{"formula": "HfSiC2", "sg": "P3m1, trigonal", "case": "P3m1 order with 38% unlike pairs", "xc": "HSE06@PBE", "theoretical bandgap energy [eV]": 1.39}
{"formula": "B2AsSb", "sg": "R3m, rhombohedral", "xc": "PBEsol", "E_f [eV atom⁻¹]": 0.24}
{"formula": "ZrTa3Si4", "sg": "Pmm2, orthorhombic", "xc": "PET-OMAD-S (machine-learned potential)", "bulk modulus [GPa]": 164}
{"formula": "YScIn2Al2N6", "sg": "P3m1, trigonal", "xc": "PBEsol", "unit-cell edge length a [angstrom]": 3.177, "c [angstrom]": 15.40, "density ρ [g/cm3]": 6.186, "average nearest-neighbour interatomic distance [angstrom]": 2.203, "minimum first-shell distance around Y [angstrom]": 2.321, "longest Y bond length in the first coordination shell [angstrom]": 2.328}
{"formula": "YLuAl2O6", "sg": "P-3m1, trigonal", "xc": "r2SCAN", "theoretical smallest valence-to-conduction band gap at the same k-point [eV]": 4.601}
{"formula": "ideal beta-cristobalite germanium dioxide", "xc": "LDA", "remark": "doubtful", "directional harmonic mean hole mass ⟨1/m_h*⟩⁻¹ [m₀]": 1.910}
{"formula": "Cu2AsBr", "sg": "P3m1, trigonal", "case": "+3% uniaxial strain along [11-20], other dimensions held", "xc": "PBE", "electronic density of states near the Fermi level (within about 0.2 eV) [states/eV per atom]": 0.423, "mean Fermi speed [10⁵ m/s]": 4.524, "strain-induced change in total energy [meV atom⁻¹]": 2.719, "uniaxial tensile stress (negative in compression) [GPa]": 1.360}
{"formula": "Sn2GeC", "sg": "P-4m2", "case": "-2% biaxial strain in the (001) plane", "xc": "PBEsol", "volume per atom [A^3/atom]": 21.2}
{"formula": "hafnium silicon telluride", "sg": "P4/nmm, tetragonal", "case": "+3% uniaxial strain along [110]", "xc": "PBE+D3(BJ)", "remark": "doubtful", "electronic density of states near the Fermi level (within about 0.2 eV) [states/eV per atom]": 0.127}
{"formula": "TiTa7Al2C6", "sg": "P3m1, trigonal", "xc": "r2SCAN", "unit-cell edge length a [angstrom]": 3.120, "c [angstrom]": 24.13, "density ρ [g/cm3]": 11.75, "average nearest-neighbour interatomic distance [angstrom]": 2.268, "minimum first-shell distance around C [angstrom]": 2.121, "longest C bond length in the first coordination shell [angstrom]": 2.250}
{"formula": "Zn2HgSeTe2", "sg": "I-4m2, tetragonal", "xc": "PBEsol", "volume per atom [A^3/atom]": 28.1}
{"formula": "SiGe", "sg": "P-6m2, hexagonal", "case": "-2% uniaxial strain along [11-20]", "xc": "GFN1-xTB (tight binding)", "remark": "without LO-TO splitting", "ω_max(Γ) [cm⁻¹]": 383, "measured": "Si0.5Ge0.5 (diamond-type random alloy, Fd-3m): highest zone-centre phonon = 490 cm⁻¹ (film, 300 K, Raman scattering)"}
{"formula": "layered perovskite Li2SrTa2O7", "sg": "I4/mmm, tetragonal", "case": "+1.5% uniaxial strain along [001]", "xc": "PET-OMAD-S+D3(BJ) (machine-learned potential)", "strain-induced change in total energy [meV atom⁻¹]": 0.615, "uniaxial tensile stress (negative in compression) [GPa]": 1.149}
{"formula": "1T-platinum disulfide", "case": "on the lattice of PtSe2", "xc": "rev-vdW-DF2", "remark": "without LO-TO splitting", "ω_max(Γ) [cm⁻¹]": 305, "measured": "PtS2 (P-3m1): highest zone-centre phonon = 343 cm⁻¹ (film, Raman)"}
{"formula": "alpha-ferrous sulfate", "sg": "Cmcm, orthorhombic", "case": "+1.2% uniaxial strain along [100]", "xc": "PBE", "volume per atom [A^3/atom]": 12.1, "measured": "unstrained FeSO4 (Pnma): volume = 11.81 Å³/atom (293 K, diffraction)"}
{"formula": "HfSnO4", "sg": "Pmn21, orthorhombic", "case": "at 20 GPa", "xc": "r2SCAN", "volume per atom [A^3/atom]": 11.3}
{"formula": "potassium bromide", "sg": "Fm-3m, cubic", "case": "on the lattice of KI", "xc": "PBE", "G_Hill [GPa]": 4.05, "Young's modulus (Voigt–Reuss–Hill average) [GPa]": 9.22, "second-order elastic constant C11 [GPa]": 7.66, "second-order elastic constant C12 [GPa]": 2.52, "second-order elastic constant C44 [GPa]": 5.50, "measured": "unstrained KBr (Fm-3m): Young's modulus = 27 GPa, C44 = 5.05 GPa (single crystal, 293 K, ultrasonic); unstrained KBr (NaCl type, Fm-3m): C11 = 34.5 GPa (single crystal, 298 K), C12 = 5.8 GPa (single crystal, 298 K, adiabatic); unstrained KBr (rocksalt, Fm-3m): shear modulus = 7.2 GPa"}
{"formula": "CSi11", "sg": "Cm, monoclinic", "xc": "PBE", "density ρ [g/cm3]": 2.402, "average nearest-neighbour interatomic distance [angstrom]": 2.212, "unit-cell edge length a [angstrom]": 12.38, "b lattice parameter [angstrom]": 3.735, "c [angstrom]": 10.59, "conventional unit cell angle β [°]": 115.1}
{"formula": "In3AlP4", "sg": "P3m1", "xc": "B3LYP", "theoretical smallest valence-to-conduction band gap at the same k-point [eV]": 2.313, "measured": "In3AlP4 (alloy, P63mc): band gap = 2.05 eV (nanostructure, 300 K, cathodoluminescence)"}
{"formula": "Bi3V3N8", "sg": "Pm, monoclinic", "xc": "PBE", "unit-cell edge length a [angstrom]": 8.031, "b lattice parameter [angstrom]": 3.326, "c [angstrom]": 9.223, "density ρ [g/cm3]": 6.051, "average nearest-neighbour interatomic distance [angstrom]": 1.920, "conventional unit cell angle β [°]": 96.65}
{"formula": "TiSi2GeO8", "sg": "P-1, triclinic", "xc": "mBJ", "remark": "doubtful", "electron effective mass m* [m₀]": 3.17}
{"formula": "tungsten", "xc": "rVV10", "electronic density of states near the Fermi level (within about 0.2 eV) [states/eV per atom]": 0.447, "mean Fermi speed [10⁵ m/s]": 7.791}
{"formula": "ZrNbSe4", "sg": "P-3m1", "xc": "PBE+D3(BJ)", "electronic density of states near the Fermi level (within about 0.4 eV) [states/eV per atom]": 0.408}
{"formula": "InAl3N4", "sg": "Cm, monoclinic", "case": "+1.5% uniaxial strain along [010]", "xc": "LAK", "electron effective mass m* [m₀]": 0.27}